First-principles data

formula	space group	system	theory	mean atomic volume [Å³/atom]	experiment
LiCuInGaO4	P3m1, no. 156	-	SevenNet-0 (machine-learned potential)	12.7	-
antiperovskite Fe3PdN	-	-	PET-OMat-S (machine-learned potential)	11.6	-
delafossite copper(I) aluminate	R-3m, no. 166	-	r²SCAN	9.9	volume 10.04 Å³/atom (diffraction)
TlGaBi2	P4/mmm	-0.8% uniaxial strain along [100]	PBEsol	27.8	-
SnSiGe2	P3m1, no. 156	P3m1 order with 100% unlike pairs	PET-OMat-S (machine-learned potential)	25.8	-
WSTe	Cm, no. 8	-0.8% uniaxial strain along [100]	PET-OMAD-S+D3(BJ) (machine-learned potential)	20.1	-
Pd2SeTe	P-6m2, no. 187	+1% biaxial strain in the (0001) plane	PBE	20.6	-
Ba2ZrTiO6	Amm2	-	PBE	14.1	-
YRe2SiC	Cmcm	at 8 GPa	PBE	15.1	-
Ge3Si3N8	Pm, no. 6	-	PBE	11.6	-
Zr3TiO8	P-4m2, no. 115	-	PBEsol	10.7	-
Ti4Si3Ge	P2/m, no. 10	+1.5% uniaxial strain along [100]	PBEsol	14.8	-
rock-salt lanthanum monotelluride	-	-0.75% biaxial strain in the (110) plane	r²SCAN	33.9	unstrained LaTe (Fm-3m): volume 33.22 Å³/atom (diffraction)
europium dihydride (EuH2)	Pnma, no. 62	-1.5% biaxial strain in the (001) plane	PBEsol	12.1	unstrained EuH2 (Pnma): volume 14.20 Å³/atom (diffraction)
carbon (C)	Fd-3m, no. 227	-1% biaxial strain in the (001) plane	r²SCAN	5.5	unstrained C (Fd-3m): volume 5.67 Å³/atom (283 K, diffraction)
GeSb2S4	R3m, no. 160	-1% uniaxial strain along [0001]	r2SCAN+rVV10	23.1	-
RbNaLi2Cl6	Pmm2	at 1.5 GPa	MACE-MPA-0+D3(BJ) (machine-learned potential)	22.1	-
zinc-blende CdTe	F-43m	+1.5% biaxial strain in the (001) plane	LDA	33.9	unstrained CdTe (F-43m): volume 34.01 Å³/atom (diffraction)
HfCrNO	R3m	-	PBEsol	10.2	-
PbAl2HfO6	I-42m	-	MACE-MPA-0 (machine-learned potential)	10.7	-
Sr2RuSnO6	I4/m, no. 87	+1.6% uniaxial strain along [001]	SevenNet-0 (machine-learned potential)	13.3	-
cubic boron monophosphide	-	+1.6% biaxial strain in the (001) plane	GFN1-xTB (tight binding)	12.2	unstrained BP (F-43m): volume 11.68 Å³/atom (diffraction)
NaGdGa6	P4/mmm, no. 123	-3% biaxial strain in the (110) plane	CHGNet 0.3.0 (machine-learned potential)	19.4	-
InGaN2	Cm	-	GFN1-xTB (tight binding)	14.9	-
ScBi2FeO6	R3	-	PET-OMat-S (machine-learned potential)	13.5	-
In2AlPAs2	I-4m2, no. 119	-	LDA	24.8	-
zinc silicon nitride (ZnSiN2)	P3m1, no. 156	-	PBE	10.8	-
InGa4Al3N8	Cm	+2% uniaxial strain along [001]	PBE	11.9	-
GeSiO4	P321, no. 150	-	PBE	17.3	-
Li2TaNbO6	C2/m	-	LDA	11.4	-
Hg3S2Se	P3m1, no. 156	-	Stillinger-Weber (force field)	26.1	-
AgCuAu2Sn2	Immm	-1% biaxial strain in the (010) plane	PET-OMAD-S (machine-learned potential)	18.6	-